Computed values

Q: What does optB86b-vdW give for IrPd [P4/mmm]?
A: The density of states within about 0.2 eV of the Fermi energy is 1.256 states/eV per atom, the average Fermi velocity is 4.001 10⁵ m/s, the orientationally averaged unscreened plasma frequency is 7.602 eV, the in-plane Drude plasma frequency is 7.686 eV, the unscreened plasma frequency along c is 7.432 eV and the bulk resistivity × MFP, directional mean is 4.902 10⁻¹⁶ Ω m².

Q: What does r2SCAN give for NbVO5 [Pmn21] (+2.4% biaxial strain in the (001) plane, other dimensions held) (remark: without LO-TO splitting)?
A: The highest optical phonon frequency at Γ is 998 1/cm.

Q: What does PBEsol give for CaTiO₃ [Imma] (at the lattice parameters of CaSnO₃)?
A: The calculated min. direct gap is 2.011 eV.
Experimentally, unstrained CaTiO3 (orthorhombic perovskite, Pnma) has a smallest direct gap of 3.5 eV (Gamma-Gamma, approximate).

Q: What does r2SCAN give for LiNbIrTl [F-43m]?
A: The formation energy is -0.26 eV atom⁻¹.

Task: estimate the LDA result for GeCu₂O₄ [Fddd] (+2% isotropic strain within the (110) plane).
Answer: calculated band-gap energy 0.00 eV

Q: What does PBEsol give for Ca₂PdO₄ [Cmmm]?
A: The cell volume per atom is 14.1 Å^3/atom.

Q: What does mBEEF give for Hf₃NbPd₂ [P4mm]?
A: The density of states within about 0.2 eV of the Fermi energy is 0.621 states/eV per atom.

Task: estimate the PBEsol result for Cr2Ni5Pt [I4/mmm].
Answer: K0 230 GPa

Task: estimate the HSE06 result for Nb₂IrPd [P4/mmm].
Answer: calculated band-gap energy 0.00 eV

Task: estimate the PBEsol result for InS [Pnnm] (+1% biaxial strain parallel to (100), zero out-of-plane strain) (remark: without LO-TO splitting).
Answer: highest optical phonon frequency at Γ 313 1/cm
In experiments on unstrained InS (Pnnm), the highest zone-centre phonon is 317.6 cm⁻¹ (single crystal, 300 K, Raman scattering).

Task: estimate the PBEsol result for SrPdF₆ [Fm-3m] (remark: doubtful).
Answer: conduction-band effective mass 1.55 m0

Task: estimate the PBEsol result for MnCoZn₄ [P4/mmm].
Answer: lowest optical phonon frequency at Γ (imaginary shown as negative) 89.32 1/cm

Q: What does PBEsol give for Zr₄WCr [P4/mmm]?
A: The formation energy is 0.16 eV atom⁻¹.

Task: estimate the r2SCAN result for HfRhPdZn [I-4m2] (at the lattice parameters of HfRhNiZn).
Answer: phonon-limited in-plane resistivity ρab at 300 K 32.35 uOhm cm, c-axis ρe-ph at 300 K 3.958 uOhm cm, λe-ph 0.200 and electron mean free path at 300 K 14.66 nm

Q: What does HISS give for CuInTe2 [I-42d] (-3% uniaxial strain along [100], other dimensions held)?
A: The calculated band-gap energy is 1.49 eV.
Experiment gives unstrained CuInTe2 (I-42d) a band gap of 0.95 eV.

Q: What does LDA give for Sc₃H₂FBr₃I₃ [Cm] (remark: doubtful)?
A: The conduction-band effective mass is 1.83 m0.

Q: What does PET-OMat-S (machine-learned potential) give for SrMgAuSiGe [C222₁]?
A: The Hill shear modulus is 39.31 GPa, the Young's modulus (Voigt–Reuss–Hill average) is 97.59 GPa, the maximum phonon frequency at Γ (simulation cell) is 333.1 1/cm, the ΔH_mix relative to SrMgAuSi₂ (I-4m2) and SrMgAuGe₂ (I-4m2) is -1.339 meV atom⁻¹, the VRH Poisson's ratio is 0.241 and the longitudinal acoustic velocity (polycrystalline average) is 4.268 km s⁻¹.

Task: estimate the SevenNet-0 (machine-learned potential) result for Ba₂CdO₃ [Immm].
Answer: formation energy -2.00 eV atom⁻¹

Q: What does WC give for ScAlN2 [R-3m] (+1% biaxial strain in the (0001) plane)?
A: The calculated band-gap energy is 0.44 eV.

Task: estimate the BLYP result for ZrZn₃ [P6₃/mmc].
Answer: density of states within about 0.2 eV of the Fermi energy 0.414 states/eV per atom

Task: estimate the PBEsol result for In3YSb2Se6 [Cm].
Answer: cell volume per atom 27.3 Å^3/atom

Task: estimate the r2SCAN+D3(BJ) result for Hf₂H₄SeS₃ [Cm].
Answer: average bond length from Se to its 4 closest atoms 2.780 Å and average bond length from S to its 4 closest atoms 2.680 Å

Q: What does PBEsol give for MgTiPd₂ [Fm-3m] (at the lattice parameters of MgHfPd₂)?
A: The calculated band-gap energy is 0.00 eV.

Task: estimate the PBEsol result for stannite Cu₂CdSiTe₄ [I-42m].
Answer: lowest optical phonon frequency at Γ (imaginary shown as negative) 41.60 1/cm